Computed values

Ti8GaC4 (I4/m), neutral C interstitial, 26-atom cell; HISS; density of electronic states g(E) within roughly 0.4 eV on either side of the Fermi level 0.335 states/eV per atom
TaW4N5 (P-6m2, No. 187), Se-for-N substitution (site 1 of 3), 1 in every 20 substituted; DFT-r2SCAN (remark: doubtful: the cells may differ in a second way, such as a distortion that only some of them made, so their differences needn't come from the stated change); density of electronic states g(E) within roughly 0.4 eV on either side of the Fermi level 0.391 states/eV per atom
LuRhSn (P31m, No. 157), neutral Lu on the Rh site (next to 6 Lu and 3 Sn), cell size N_atoms = 27; r2SCAN+SOC; density of electronic states g(E) within roughly 0.4 eV on either side of the Fermi level 0.459 states/eV per atom
Zr2TaC2 (C2/c), neutral Zr interstitial, 30-atom cell; DFT-r2SCAN; density of electronic states g(E) within roughly 0.4 eV on either side of the Fermi level 0.351 states/eV per atom
La5Ga2Sn (I4/mcm, No. 140); DFT-r2SCAN; density of electronic states g(E) within roughly 0.4 eV on either side of the Fermi level 0.979 states/eV per atom
Mo3B2 (P4/mbm, No. 127), Rh-for-Mo substitution (6-fold site), 1 in every 18 substituted; DFT-HSE06; density of electronic states g(E) within roughly 0.4 eV on either side of the Fermi level 0.379 states/eV per atom
MoCo2Al (Fm-3m, No. 225), neutral Al on the Co site, cell size N_atoms = 32; DFT-PBEsol; density of electronic states g(E) within roughly 0.4 eV on either side of the Fermi level 1.090 states/eV per atom; electron spin polarization in an energy window around EF -12.38 %; total spin magnetic moment of the cell 17.51 Bohr magnetons; maximum site-projected spin moment 1.030 Bohr magnetons
HfNb11 (C2/m, No. 12); HSE03; density of electronic states g(E) within roughly 0.4 eV on either side of the Fermi level 1.251 states/eV per atom
MgLa9Sn2 (P4/mmm, No. 123), neutral Mg on the La site (site 2 of 4), cell size N_atoms = 24; DFT-r2SCAN; density of electronic states g(E) within roughly 0.4 eV on either side of the Fermi level 1.194 states/eV per atom
C15 ScNi2; DFT (LDA); density of electronic states g(E) within roughly 0.4 eV on either side of the Fermi level 0.817 states/eV per atom
Hf2PdNiSi4 (Pm, No. 6), Ge-for-Si substitution (site 4 of 4), 1 in every 16 substituted; DFT-r2SCAN; density of electronic states g(E) within roughly 0.4 eV on either side of the Fermi level 0.443 states/eV per atom
Ti5Te4 (I4/m, No. 87), Co-for-Ti substitution (12-fold site), 20% Co substitution; rMS-RPBEl; density of electronic states g(E) within roughly 0.4 eV on either side of the Fermi level 0.616 states/eV per atom; electron spin polarization in an energy window around EF -8.54 %; total spin magnetic moment of the cell 1.612 Bohr magnetons; maximum site-projected spin moment 1.611 Bohr magnetons
Y5Rh2Au (Fmmm, No. 69); HSE12; density of electronic states g(E) within roughly 0.4 eV on either side of the Fermi level 0.600 states/eV per atom
CaFe4Al8 (I4/mmm); DFT-r2SCAN; density of electronic states g(E) within roughly 0.4 eV on either side of the Fermi level 0.450 states/eV per atom; electron spin polarization in an energy window around EF -37.10 %; maximum site-projected spin moment 2.138 Bohr magnetons; vs observed: ordered moment 0.714 μB (for Fe, 4 K, neutron powder diffraction)
Pt2Cu3 (C2/m, No. 12), neutral vacancy on the Cu sublattice (site 1 of 2), cell size N_atoms = 30; DFT-PBEsol; density of electronic states g(E) within roughly 0.4 eV on either side of the Fermi level 0.666 states/eV per atom
Ta3CuAu2Zn6 (Cmmm, No. 65); DFT-r2SCAN; density of electronic states g(E) within roughly 0.4 eV on either side of the Fermi level 0.345 states/eV per atom; Hill shear modulus 57.66 GPa; aggregate Young's modulus Y (VRH) 153.5 GPa; alloy formation enthalpy from the P4/mmm parent compounds TaCuZn2 and TaAuZn2 -4.883 meV per atom; Poisson's ratio (Voigt–Reuss–Hill average) 0.331; aggregate compressional wave velocity VP 4.247 km s⁻¹